{"formula": "LaInSeTe", "sg": "R3m", "xc": "DFT-PBE", "volume per atom [Å³/atom]": 34.9}
{"formula": "Hf1 O4 Sn1", "sg": "No. 11", "xc": "r2SCAN+rVV10", "me* [m_e]": 0.43}
{"formula": "ordered PbSnS1.5Se0.5", "sg": "No. 160", "xc": "DFT-r2SCAN", "remark": "doubtful: the gap is so narrow that the bands may be inverted", "me* [m_e]": 0.13}
{"formula": "Co3 Ge1 Ni1 Si3", "sg": "No. 6", "xc": "LDA (VWN)", "electronic density of states near the Fermi level (within about 0.2 eV) [states/eV per atom]": 0.412}
{"formula": "ordered Cd0.4Hg0.6S0.6Se0.4", "sg": "No. 160", "xc": "DFT-r2SCAN", "formation energy per atom [eV atom⁻¹]": -0.43}
{"formula": "Se1 Sn1 Te3 W1", "sg": "No. 156", "case": "P = 3 GPa", "xc": "DFT-PBEsol", "electronic density of states near the Fermi level (within about 0.2 eV) [states/eV per atom]": 0.407}
{"formula": "ordered Sn0.5Ge0.5Se0.75Te0.25", "sg": "No. 6", "xc": "DFT (LDA)", "hole eff. mass (directional harmonic avg.) [m_e]": 0.375}
{"formula": "Mo1 O9 W2", "sg": "No. 65", "case": "ε_biax = +1.5% in the (001) plane", "xc": "DFT-PBE", "average in-plane normal stress (+ tensile, − compressive) [GPa]": 6.194}
{"formula": "Nb1 O6 Pb2 Zr1", "sg": "No. 123", "case": "+2% equibiaxial strain in (001), other strain components zero", "xc": "DFT-r2SCAN", "average nearest-neighbour interatomic distance [Å]": 2.226, "minimum first-shell distance around O [Å]": 2.044, "distance from oxygen to the furthest atom in its first coordination sphere [Å]": 2.149}
{"formula": "K2 O15 V5 Y1", "sg": "No. 65", "xc": "PBE+U", "formation energy per atom [eV atom⁻¹]": -2.47}
{"formula": "Ag1 Ir8 La3", "sg": "No. 160", "xc": "DFT-PBEsol", "volume per atom [Å³/atom]": 18.2}
{"formula": "calcium nitride fluoride (Ca2NF)", "sg": "No. 164", "xc": "PBE+D3(BJ)", "formation energy per atom [eV atom⁻¹]": -2.09}
{"formula": "Hg2Zn4Se3Te3", "sg": "P3m1", "xc": "r2SCAN+D3(BJ)", "formation energy per atom [eV atom⁻¹]": -0.48}
{"formula": "Rb4HfSe4", "sg": "P-43m", "xc": "DFT-PBE", "remark": "doubtful", "hole eff. mass (directional harmonic avg.) [m_e]": 5.068}
{"formula": "manganite (HMnO2)", "case": "P = 8 GPa", "lab value": "HMnO2 (P21/c): a = 5.3, b = 5.278, c = 5.307 Å (on the paper's own axes); HMnO2 (manganite, P21/c) at ambient pressure: density 4.34 g/cm³", "xc": "DFT-r2SCAN", "unit cell dimension a [Å]": 5.174, "length of lattice vector b [Å]": 5.115, "c [Å]": 5.225, "calculated density [g/cm3]": 4.614, "average nearest-neighbour interatomic distance [Å]": 1.355, "minimum first-shell distance around H [Å]": 1.030}
{"formula": "AlB2-type vanadium diboride", "xc": "DFT (LDA)", "electronic density of states near the Fermi level (within about 0.2 eV) [states/eV per atom]": 0.417, "average vF [10⁵ m/s]": 4.788}
{"formula": "VFeP2S6", "sg": "C2", "case": "at 4 GPa", "xc": "rVV10", "magnetic moment per atom [μB per atom]": 0.10}
{"formula": "ordered GaSb0.25As0.75", "sg": "No. 215", "xc": "PBE+D3(BJ)", "incompressibility [GPa]": 61}
{"formula": "tungsten trioxide (WO3)", "sg": "No. 1", "case": "ε_biax = -0.75% in the (001) plane", "lab value": "unstrained WO3 (P21/c): electron mass 0.9 m_e (298 K, approximate value)", "xc": "DFT-PBE", "remark": "doubtful", "me* [m_e]": 2.24}
{"formula": "Ga3As2N", "case": "sheet", "xc": "HSE03", "electron affinity [eV]": 3.94}
{"formula": "Se1 Te1 Zr1", "case": "two-dimensional structure, constrained to the MoSeTe lattice", "xc": "DFT-r2SCAN", "electronic density of states near the Fermi level (within about 0.2 eV) [states/eV per atom]": 0.823}
{"formula": "Cd1 Pb1 Se1 Te1", "sg": "No. 160", "xc": "DFT-PBEsol", "remark": "without LO-TO splitting", "highest Γ-point phonon frequency [cm-1]": 131}
{"formula": "Cr1 O1 Pd1 Se1", "sg": "No. 6", "xc": "WC", "electronic density of states near the Fermi level (within about 0.4 eV) [states/eV per atom]": 0.595, "maximum spin magnetic moment on a single atom [Bohr magnetons]": 2.413}
{"formula": "MgSiO3", "sg": "C2/m", "case": "-1.5% biaxial strain in the (100) plane", "lab value": "unstrained MgSiO3 (phase not stated): density 3.18 g/cm³", "xc": "DFT (LDA)", "unit cell dimension a [Å]": 12.48, "length of lattice vector b [Å]": 2.840, "c [Å]": 5.485, "calculated density [g/cm3]": 3.482, "average nearest-neighbour interatomic distance [Å]": 1.684, "minimum first-shell distance around Si [Å]": 1.586}
{"formula": "Cs2 Mn1 S2", "sg": "No. 72", "lab value": "volume 33.54 Å³/atom (diffraction)", "xc": "DFT-PBE", "remark": "not the ground state", "volume per atom [Å³/atom]": 34.0}
{"formula": "S2 Se2 V1 W1", "sg": "No. 187", "case": "constrained to the TaWS2Se2 lattice", "xc": "vdW-DF", "electronic density of states near the Fermi level (within about 0.2 eV) [states/eV per atom]": 0.324, "near-EF spin polarization [%]": -53.59, "maximum spin magnetic moment on a single atom [Bohr magnetons]": 0.777}
{"formula": "HfZrO4", "sg": "P-4m2", "case": "+1.6% biaxial strain in the (001) plane, other dimensions held", "xc": "DFT-PBE", "remark": "doubtful", "hole eff. mass (directional harmonic avg.) [m_e]": 1.473}
{"formula": "Rh1 Ru1", "sg": "No. 5", "case": "P = 8 GPa", "xc": "DFT-PBEsol", "volume per atom [Å³/atom]": 13.1}
{"formula": "Re1 Se4 V1", "sg": "No. 187", "case": "constrained to the MoReSe4 lattice", "xc": "DFT-PBE", "magnetic moment per atom [μB per atom]": 0.18}
{"formula": "PbCd3Te4", "sg": "R3m", "xc": "DFT-r2SCAN", "calculated band gap [eV]": 1.31}
{"formula": "In1 N2 Ti1", "sg": "No. 123", "xc": "RPBE", "remark": "without LO-TO splitting", "highest Γ-point phonon frequency [cm-1]": 496}
{"formula": "sodium tantalate (NaTaO3)", "sg": "No. 38", "xc": "DFT-PBE", "lowest zone-centre optic mode frequency (negative when imaginary) [cm-1]": 26.07, "mean clamped-ion dielectric constant": 5.086, "direction-averaged n(0)": 2.255}